Computed values

At the PET-OMAD-S (machine-learned potential) level, tetragonal Y₂CdS₄ in I4̄2d shows an elastic stiffness constant C44 of 26.43 GPa, a Poisson's ratio (Voigt–Reuss–Hill average) of 0.245, a polycrystalline longitudinal sound velocity of 4.231 km s⁻¹, a v_t (polycrystal) of 2.461 km s⁻¹ and a Debye temperature from elastic wave velocities of 283.7 K.
In the lab, InN (P63mc) shows a Vickers hardness of 11.2 GPa and a Debye temperature of 660 K (298 K). In the lab, InN (P63mc) shows a C44 of 55 GPa (film, grazing-incidence inelastic x-ray scattering). At the DFT (PBEsol) level, wurtzite InN in P6₃mc shows an elastic stiffness constant C44 of 47.20 GPa, a Poisson's ratio (Voigt–Reuss–Hill average) of 0.327, an estimated Vickers hardness (empirical correlation) of 8.029 GPa, a polycrystalline longitudinal sound velocity of 5.467 km s⁻¹, a v_t (polycrystal) of 2.774 km s⁻¹ and a Debye temperature from elastic wave velocities of 371.4 K.
According to PET-MAD-S 1.6 (machine-learned potential), GeSnSSe in P4/mmm has an elastic stiffness constant C44 of 16.69 GPa, a Poisson's ratio (Voigt–Reuss–Hill average) of 0.273, a polycrystalline longitudinal sound velocity of 4.190 km s⁻¹, a v_t (polycrystal) of 2.343 km s⁻¹ and a Debye temperature from elastic wave velocities of 270.3 K.
At the MACE-MPA-0+D3(BJ) (machine-learned potential) level, rhombohedral GaAl₃O₆ in R3̄ shows an elastic stiffness constant C44 of 72.57 GPa.
When Ba (Im-3m) is measured, the C44 is 9.5 GPa (300 K, inelastic neutron scattering), the Poisson's ratio is 0.28 (A2, 298 K), the longitudinal speed of sound is 2080 m/s (bcc, 293 K), the transverse speed of sound is 1.28 km/s and the Debye temperature is 110 K (low temperature). At the PW91 level, Ba in Im-3m shows an elastic stiffness constant C44 of 10.53 GPa, a Poisson's ratio (Voigt–Reuss–Hill average) of 0.235, a polycrystalline longitudinal sound velocity of 2.147 km s⁻¹, a v_t (polycrystal) of 1.264 km s⁻¹ and a Debye temperature from elastic wave velocities of 105.0 K.
At the PET-MAD-S 1.6 (machine-learned potential) level, InAlAsSb in P3m1 shows an elastic stiffness constant C44 of 19.37 GPa, a Poisson's ratio (Voigt–Reuss–Hill average) of 0.295, an estimated Vickers hardness (empirical correlation) of 3.822 GPa, a polycrystalline longitudinal sound velocity of 4.236 km s⁻¹, a v_t (polycrystal) of 2.282 km s⁻¹ and a Debye temperature from elastic wave velocities of 247.1 K.
At the GFN1-xTB (tight binding) level, Sn4Ge7Si in P3m1 shows an elastic stiffness constant C44 of 17.89 GPa, a Poisson's ratio (Voigt–Reuss–Hill average) of 0.387, an estimated Vickers hardness (empirical correlation) of 2.416 GPa, a polycrystalline longitudinal sound velocity of 4.073 km s⁻¹, a v_t (polycrystal) of 1.750 km s⁻¹ and a Debye temperature from elastic wave velocities of 196.8 K.
When Ir (Fm-3m) is measured, the C44 is 256 GPa (fcc, 298 K). According to optB88-vdW, face-centered cubic Ir has an elastic stiffness constant C44 of 246.9 GPa.
In experiments on Al (Fm-3m), the C44 is 28.3 GPa (fcc, single crystal), the Poisson's ratio is 0.33 (cast), the longitudinal speed of sound is 6300 m/s (typical value), the transverse speed of sound is 3.04 km/s (approximate) and the Debye temperature is 394 K (fcc, mean value). At the DFT (PBE) level, face-centered cubic Al shows an elastic stiffness constant C44 of 36.05 GPa, a Poisson's ratio (Voigt–Reuss–Hill average) of 0.319, a polycrystalline longitudinal sound velocity of 6.687 km s⁻¹, a v_t (polycrystal) of 3.450 km s⁻¹ and a Debye temperature from elastic wave velocities of 452.0 K.
When CuZn (Pm-3m) is measured, the C44 is 82.4 GPa (experiment) and the Poisson's ratio is 0.356 (298 K, adiabatic, Hill average of single-crystal elastic constants, ultrasonic). According to DFT (PBE), B2 CuZn has an elastic stiffness constant C44 of 83.17 GPa and a Poisson's ratio (Voigt–Reuss–Hill average) of 0.368.
At the PET-OMat-S (machine-learned potential) level, trigonal W₃Mo₅N₈ in P3̄m1 shows an elastic stiffness constant C44 of 212.0 GPa, a Poisson's ratio (Voigt–Reuss–Hill average) of 0.261, a polycrystalline longitudinal sound velocity of 7.377 km s⁻¹, a v_t (polycrystal) of 4.198 km s⁻¹ and a Debye temperature from elastic wave velocities of 641.1 K.
At the MACE-MPA-0 (machine-learned potential) level, rhombohedral LaScB₂Te₆ in R3̄ (remark: doubtful: it relaxed to a cell whose proportions differ from the given one's by over 8%) shows an elastic stiffness constant C44 of 11.81 GPa, a Poisson's ratio (Voigt–Reuss–Hill average) of 0.301, a polycrystalline longitudinal sound velocity of 2.826 km s⁻¹, a v_t (polycrystal) of 1.506 km s⁻¹ and a Debye temperature from elastic wave velocities of 156.4 K.
According to DFT (PBEsol), cubic Li₃Hg in Pm3̄m (lattice fixed to that of Ag₃Hg) has an elastic stiffness constant C44 of 20.70 GPa, a Poisson's ratio (Voigt–Reuss–Hill average) of 0.272, a polycrystalline longitudinal sound velocity of 2.804 km s⁻¹, a v_t (polycrystal) of 1.570 km s⁻¹ and a Debye temperature from elastic wave velocities of 200.0 K.
According to PET-OMat-S+D3(BJ) (machine-learned potential), rhombohedral Hf₃Si₃N₈ in R3̄m has an elastic stiffness constant C44 of 64.18 GPa, a Poisson's ratio (Voigt–Reuss–Hill average) of 0.346, a polycrystalline longitudinal sound velocity of 6.460 km s⁻¹, a v_t (polycrystal) of 3.133 km s⁻¹ and a Debye temperature from elastic wave velocities of 475.3 K.
According to MACE-MPA-0 (machine-learned potential), tetragonal GaAlP₂ in P4̄m2 (lattice fixed to that of GaAlAs₂) has an elastic stiffness constant C44 of 45.91 GPa.
According to MACE-MPA-0 (machine-learned potential), rhombohedral MgHgSeTe in R3m has an elastic stiffness constant C44 of 10.63 GPa, a Poisson's ratio (Voigt–Reuss–Hill average) of 0.336, a polycrystalline longitudinal sound velocity of 3.164 km s⁻¹, a v_t (polycrystal) of 1.574 km s⁻¹ and a Debye temperature from elastic wave velocities of 165.2 K.